compound, space group, case, theory, remark, result, measured
monoclinic TaNb₃As₂P₂, Cm, -, PBEsol+SOC, doubtful: it includes the strain energy of another functional's geometry, formation energy -0.9 eV per atom, -
orthorhombic W₂RuPt, Pmmm, -, HSE06, -, density of states within about 0.2 eV of the Fermi level 0.357 states/eV per atom; mean Fermi velocity 8.158 10⁵ m/s, -
cubic Cr₃Ge, Fm3̄m, (111) plane strained biaxially by +1%, PBEsol, -, volume 12 Å³ per atom, -
hexagonal In₅C₃N, P6₃mc, (101̄0) plane strained biaxially by +1.5%, r2SCAN, -, volume 17 Å³ per atom, -
tetragonal ScAlTa₂O₈, I4̄, -, SevenNet-l3i5 (machine-learned potential), -, volume 10 Å³ per atom, -
monoclinic Co₃PtNi₂, P2/m, uniaxial strain ∥ [010]: +0.75%, PBEsol, -, net magnetic moment 1.1 μB per atom, -
rhombohedral Pt₄GeTe₅, R3̄m, -, HSE06, -, volume 22 Å³ per atom, -
triclinic C₅₁H₃₃Cl₃O₄S₄, P1, at p = 2 GPa, LDA, doubtful: the cell isn't fully relaxed, volume 9 Å³ per atom, "C51H33Cl3O4S4 (P1) at ambient pressure: volume = 11.00 Å³/atom (150 K, diffraction)"
C14H12N2O4, P-1, -, HSE06+D3(BJ), doubtful, mean electron effective mass 2.66 electron masses, -
trigonal NaInMoF₆, P312, -, PBEsol, -, elastic constant C13 16.96 GPa; elastic constant C33 21.92 GPa; elastic constant C44 9.95 GPa; largest spin moment on one atom 1.664 μB; Poisson's ratio (Hill average) 0.348; longitudinal speed of sound in a polycrystal 3.005 km/s, -
SnSe3, P4/nmm, -, PBEsol, doubtful: it relaxed to a cell whose proportions differ from the given one's by over 8%, bulk modulus 48 GPa, -
tetragonal Ti₃MoAl₂, P4/mmm, -, r2SCAN, -, volume 16 Å³ per atom, -